Simulation summary

Compound; Symmetry; System; Functional; Remark; Result; expt.
Sn2SSe; Imma; -; DFT-PBE; -; "density 5.485 g/cm³; mean distance to the nearest neighbour 2.956 Å; lattice constant a 8.420 Å; lattice constant b 11.91 Å; lattice constant c 8.418 Å"; -
TiVNbCo9; P4mm, No. 99; -; DFT-PBE; -; "density 8.770 g/cm³; mean distance to the nearest neighbour 2.493 Å; lattice constant a 3.574 Å; lattice constant c 10.70 Å; mean distance from the V site to its 12 nearest neighbours 2.488 Å"; -
CGeSi4; P3m1, No. 156; -; DFT-r2SCAN; -; "density 3.167 g/cm³; mean distance to the nearest neighbour 2.174 Å; lattice constant a 3.628 Å; lattice constant c 9.064 Å; mean distance from the C site to its 4 nearest neighbours 2.127 Å"; -
Cu2Co2PAs; P4mm, No. 99; -; DFT-PBEsol; -; "density 8.212 g/cm³; mean distance to the nearest neighbour 2.244 Å; lattice constant a 3.385 Å; lattice constant c 6.192 Å; mean distance from the Co site to its first shell of neighbours 2.612 Å"; -
Mg2HfTiO6; I4mm, No. 107; -; DFT-PBEsol; -; "density 4.746 g/cm³; mean distance to the nearest neighbour 1.919 Å; lattice constant a 5.340 Å; lattice constant c 9.104 Å; mean distance from the Mg site to its 8 nearest neighbours 2.515 Å"; -
Sc5GaN6; P-3m1; -; DFT-PBEsol; -; "density 4.830 g/cm³; mean distance to the nearest neighbour 2.208 Å; lattice constant a 3.142 Å; lattice constant c 15.23 Å; mean distance from the Ga site to its 6 nearest neighbours 2.163 Å"; -
Na4PbCTe; R3m, No. 160; -; DFT-PBE; -; "density 3.150 g/cm³; mean distance to the nearest neighbour 2.674 Å; lattice constant a 4.946 Å; lattice constant c 32.75 Å; mean distance from the Na site to its first shell of neighbours 3.029 Å"; -
HfGeSi2O8; Pm, No. 6; -; DFT-PBE; -; "density 6.281 g/cm³; mean distance to the nearest neighbour 1.853 Å; lattice constant a 4.426 Å; lattice constant b 2.891 Å; lattice constant c 8.994 Å; β of the conventional cell 90.02 °"; -
V2Si3C3Sn2; P3m1, No. 156; -; rev-vdW-DF2; -; "density 5.089 g/cm³; mean distance to the nearest neighbour 2.088 Å; lattice constant a 3.141 Å; lattice constant c 17.55 Å; mean distance from the V site to its first shell of neighbours 2.569 Å"; -
Pb2TiHfO6; P4/mmm, No. 123; -; DFT-PBE; doubtful; density 9.030 g/cm³; -
L12 AlCo3; -; -; DFT-PBE; -; "density 7.417 g/cm³; mean distance to the nearest neighbour 2.527 Å; lattice constant a 3.573 Å; mean distance from the Al site to its 12 nearest neighbours 2.527 Å"; -
pyrite-type RuS2; Pa-3; -; DFT-PBEsol; -; "density 6.313 g/cm³; mean distance to the nearest neighbour 2.244 Å; lattice constant a 5.581 Å; mean distance from the S site to its 4 nearest neighbours 2.301 Å"; density = 6.26 g/cm³ (laurite, 298 K, X-ray cell volume), a = 5.6 Å (pyrite, 298 K, X-ray diffraction)
ZrPbSi3Ge5; P1; -; DFT-PBEsol; -; "density 5.895 g/cm³; mean distance to the nearest neighbour 2.498 Å; lattice constant a 5.506 Å; lattice constant b 6.401 Å; lattice constant c 6.644 Å; mean distance from the Zr site to its 4 nearest neighbours 2.730 Å"; -
InGaAlP3; Cm, No. 8; -; DFT-r2SCAN; -; "density 3.832 g/cm³; mean distance to the nearest neighbour 2.390 Å; lattice constant a 13.14 Å; lattice constant b 3.956 Å; lattice constant c 5.614 Å; β of the conventional cell 115.3 °"; -
pyrochlore Bi2Os2O7; -; (001) biaxial strain, ε = +1.5%; DFT-r2SCAN; -; "density 10.66 g/cm³; mean distance to the nearest neighbour 2.078 Å; longest distance from Os to its first shell of neighbours 2.020 Å; strain normal to the (001) plane -1.377 %"; -
Mg2Co3Pt3C2; P-4m2, No. 115; -; DFT-PBEsol; -; "density 11.12 g/cm³; mean distance to the nearest neighbour 2.116 Å; lattice constant a 3.972 Å; lattice constant c 7.900 Å; mean distance from the Pt site to its 2 nearest neighbours 2.017 Å"; -
Sc3BTl; Pm-3m, No. 221; -; DFT-PBEsol; -; "density 5.862 g/cm³; mean distance to the nearest neighbour 2.506 Å; lattice constant a 4.629 Å; mean distance from the Tl site to its 12 nearest neighbours 3.273 Å"; a = 4.52 Å (diffraction)
wurtzite InAs; -; -; DFT-PBEsol; doubtful; density 5.577 g/cm³; InAs (F-43m): density = 5.66 g/cm³ (300 K)
sphalerite (ZnS); -; uniaxial strain ε = +0.8% along [001]; DFT-PBE; -; "density 4.000 g/cm³; mean distance to the nearest neighbour 2.360 Å; shortest distance from S to its first shell of neighbours 2.360 Å; longest distance from S to its first shell of neighbours 2.360 Å; mean transverse strain -0.294 %"; unstrained ZnS (sphalerite, F-43m): density = 4 g/cm³ (298 K)
ReCrS4; P-6m2, No. 187; -; rVV10; -; "density 5.882 g/cm³; mean distance to the nearest neighbour 2.377 Å; lattice constant a 3.126 Å; lattice constant c 12.23 Å; mean distance from the Re site to its 6 nearest neighbours 2.430 Å"; -
Sb3B5As8; Pm, No. 6; -; DFT-r2SCAN; -; "density 5.032 g/cm³; mean distance to the nearest neighbour 2.105 Å; lattice constant a 9.911 Å; lattice constant b 3.387 Å; lattice constant c 10.17 Å; β of the conventional cell 100.0 °"; -
AuCl; P42/ncm; -; PBE+D3(BJ); -; "density 7.841 g/cm³; mean distance to the nearest neighbour 2.335 Å; lattice constant a 4.278 Å; lattice constant c 10.76 Å; mean distance from the Cl site to its 2 nearest neighbours 2.335 Å"; AuCl (I41/amd): density = 7.57 g/cm³
bcc Fe; Im-3m; -; DFT-PBE; -; "density 8.062 g/cm³; mean distance to the nearest neighbour 2.463 Å; lattice constant a 2.844 Å; mean distance from the Fe site to its 8 nearest neighbours 2.463 Å"; density = 7870 kg/m³, or 7.87 g/cm³ (at STP), a = 2.86 Å
Zintl phase NaTl; -; (110) biaxial strain, ε = +2%; DFT-PBE; -; "density 6.478 g/cm³; mean distance to the nearest neighbour 3.318 Å; shortest distance from Tl to its first shell of neighbours 3.314 Å; longest distance from Tl to its first shell of neighbours 3.403 Å; strain normal to the (110) plane -1.344 %"; -